IrLi3 (Fm-3m) by DFT (r2SCAN) -> calculated band gap 0.00 eV
Mg5BaSb4 (P3m1) by HSEsol -> calculated band gap 0.35 eV
ZnLiN (I-4) by DFT (r2SCAN) -> density 4.89 g/cm³, energy above competing phases 44 meV/atom, cohesive energy 2.96 eV/atom; vs measured: ZnLiN (antifluorite type, F-43m): density = 4.61 g/cm³
PtAg2Br6 (R-3) by hybrid DFT (HSE06) -> calculated least direct gap 2.09 eV
RbOH·3H2O (Pc), no spin by r²SCAN+rVV10 -> energy of formation -1.19 eV/atom
Rh15Sm2 (R-3m) by DFT-PBE -> shear modulus 87 GPa, Young's modulus 227 GPa
YGdF6 (P-1), ion: F, by: vacancy by the learned potential PET-OMat (on structures that it relaxed and DFT didn't) -> migration barrier for F by vacancies, by a learned potential 0.37 eV, migration barrier for F by vacancies in all three directions, by a learned potential 0.56 eV
rhombohedral FeBiO3 by DFT-PBE -> volume 12.8 Å³/atom; vs measured: volume = 12.46 Å³/atom (298 K, diffraction)
LaCuGa (Pnma) by DFT (r2SCAN) -> volume 20.9 Å³/atom
ZrCl3 (Pmmn), anion: Cl by r²SCAN+rVV10 -> energy of hydrolysis to HCl -1.37 eV per H₂O
BiMnO3 (C2/c) by DFT-PBE -> volume 12.5 Å³/atom
KAgO2 (P4/mmm) by DFT (r2SCAN) (remark: the magnetic order is undecided) -> largest atomic moment 0.23 μB, magnetisation 0.10 T, size of the spin polarisation at Fermi level 67 %, lead of parallel spins over the best other order 1.1 meV per magnetic atom